Calculated properties

As measured, unstrained SbI3 (R-3) has a band gap of 2.2 eV. With PBE+D3(BJ), we obtain for trigonal SbI3 (+3% biaxial strain parallel to (0001)) a computed smallest valence-to-conduction band gap at the same k-point of 1.935 eV.

With PBEsol, we obtain for Ga3AlSbAs3 [Pm, no. 6] a computed smallest valence-to-conduction band gap at the same k-point of 0.287 eV.

Calculations on Li2CdZnP2 [R3m, no. 160] with GW (G0W0@PBE) yield a computed smallest valence-to-conduction band gap at the same k-point of 1.661 eV.

Calculations on tetragonal PbTiO3 [P4mm, no. 99] (uniaxial [110] strain of +4.5%, laterally clamped) with r²SCANh yield a computed smallest valence-to-conduction band gap at the same k-point of 3.229 eV.

Experimentally, TiO2 (anatase, I41/amd) has a smallest direct gap of 3.5 eV. With PBEsol0, we obtain for TiO2 [P3221] a computed smallest valence-to-conduction band gap at the same k-point of 5.870 eV.

With HSE06@PBE, we obtain for ZrSiC2 [P63mc] (-1.5% uniaxial strain along [0001]) a computed smallest valence-to-conduction band gap at the same k-point of 1.690 eV.

With HSEsol, we obtain for strontiofluorite (SrF2) (+1% biaxial strain parallel to (110)) a computed smallest valence-to-conduction band gap at the same k-point of 8.998 eV.

Calculations on Ba2TiSnO6 [P4/mmm, no. 123] (in the Pb2TiSnO6 lattice) with SCAN yield a computed smallest valence-to-conduction band gap at the same k-point of 2.516 eV.

Calculations on Zn10SSe8Te [Cm, no. 8] (ε_biax = -3% in the (001) plane, all other strains zero) with PBEsol yield a computed smallest valence-to-conduction band gap at the same k-point of 1.011 eV.

Calculations on Ga2AlInSe6 [Cm, no. 8] with PBE+D3 yield a computed smallest valence-to-conduction band gap at the same k-point of 0.465 eV.

Experiment gives unstrained SiO2 (P42/mnm) an optical gap of 8.75 eV (single crystal, 290 K, optical absorption threshold). Calculations on alpha-quartz SiO2 [P3121] (-3% biaxial strain in the (0001) plane, other dimensions held) with HSE06@PBE yield a computed smallest valence-to-conduction band gap at the same k-point of 8.120 eV.

With SCAN, we obtain for NaHSO4 [P2_1/c, no. 14] (under +1.2% shear between [100] and [010]) a computed smallest valence-to-conduction band gap at the same k-point of 6.435 eV.

When SrTiO3 (cubic perovskite, Pm-3m) at ambient pressure is measured, the smallest direct gap is 3.77 eV (single crystal, 300 K, spectroscopic ellipsometry). With r²SCANh, we obtain for SrTiO3 [P4mm, no. 99] (under an applied pressure of 5 GPa) a computed smallest valence-to-conduction band gap at the same k-point of 3.474 eV.

In experiments on unstrained CsBr (Pm-3m), the band gap is 7.18 eV. Calculations on CsBr [Fm-3m, no. 225] (in the RbBr lattice) with GW (G0W0@PBE) yield a computed smallest valence-to-conduction band gap at the same k-point of 6.924 eV.

With PBE, we obtain for Zr2GeSiO8 [Pm, no. 6] a computed smallest valence-to-conduction band gap at the same k-point of 2.226 eV.

As measured, unstrained CdS (P63mc) has a band gap of 2.4 eV (bulk). Calculations on CdS [F-43m, no. 216] (in the CdSe lattice) with HSE06@PBE yield a computed smallest valence-to-conduction band gap at the same k-point of 1.557 eV.